DFT results

[r2SCAN] Au₂Ga₂Sb (P6₃/mmc): volume per atom = 21 Å³/atom
[r2SCAN] Mn2PtAl (I4/mmm): volume per atom = 15 Å³/atom
[r²SCAN+D4] Si₂H₄Cl₃ (P1): volume per atom = 19 Å³/atom
[r²SCAN+rVV10] Yb₂O₃ (ytterbium(III) oxide) (Pmma): volume per atom = 14 Å³/atom [observed: Yb2O3 (Ia-3): volume 14.18 Å³/atom (diffraction)]
[PBEsol] Ti₃Ru (Fm3̄m): volume per atom = 15 Å³/atom
[r²SCAN+U] MoO2(SeO3) (Cc): volume per atom = 16 Å³/atom
[HSEsol] WBr₂Cl₄ (P1̄): volume per atom = 29 Å³/atom
[r2SCAN] La₅Cu₄As₄O₄Cl₂ (I4/mmm): volume per atom = 19 Å³/atom
[PBE] Mo₃N₂ (I4/mmm): volume per atom = 11 Å³/atom
[r2SCAN] K₃MnN₃ (C2/m): volume per atom = 18 Å³/atom
[r2SCAN] KSrTiNbO₆ (R3m): volume per atom = 12 Å³/atom
[r2SCAN] ScAlSi2 (P-3m1): volume per atom = 18 Å³/atom
[r2SCAN] Ta3O4 (P-31m): volume per atom = 13 Å³/atom
[r2SCAN] Ni₃AlC (Pm3̄m): volume per atom = 10 Å³/atom
[r2SCAN] Na3CuFe2O6 (C2): volume per atom = 11 Å³/atom
[r²SCAN+rVV10] InSiI₅ (C2/c): volume per atom = 42 Å³/atom
[r²SCANh] CeCrOsO6 (P312): volume per atom = 12 Å³/atom
[r2SCAN] La₁₃Tc₂Ag₄ (Immm), ISPIN = 1: volume per atom = 32 Å³/atom
[r²SCAN+U] Ba₂CoFeO₆ (P4mm): volume per atom = 12 Å³/atom
[r2SCAN] Sc2AsS (P4/mmm): volume per atom = 19 Å³/atom
[optB86b-vdW] SiNF (Pmn2₁): volume per atom = 12 Å³/atom
[r²SCAN+rVV10] KLiTe (P4/nmm): volume per atom = 29 Å³/atom [observed: volume 30.12 Å³/atom (diffraction)]
[rev-vdW-DF2] (Br2O)(Cl2O) (Imma): volume per atom = 22 Å³/atom
[PBE] HoBi2O4Cl (P4/mmm): volume per atom = 17 Å³/atom [observed: volume 16.46 Å³/atom (diffraction)]
[r2SCAN] CaMn₂B₆ (Immm): volume per atom = 9 Å³/atom
[vdW-DF3-opt2] Na₃AlAs₂ (Ibam): volume per atom = 24 Å³/atom
[r2SCAN] ZnMn₂N₂ (I4/mmm): volume per atom = 11 Å³/atom
[HSE06] Ra2MnIF5 (Immm): volume per atom = 22 Å³/atom
[r²SCAN+rVV10] Rb₂TcCl₆ (rubidium hexachlorotechnetate(IV)) (Fm3̄m): volume per atom = 27 Å³/atom
[PBEsol] KNbWO₆ (Pmn2₁): volume per atom = 13 Å³/atom
[r²SCAN+rVV10] Cs2PdI5 (P4/mmm): volume per atom = 45 Å³/atom
[PBE] KBaSb (Pnma): volume per atom = 44 Å³/atom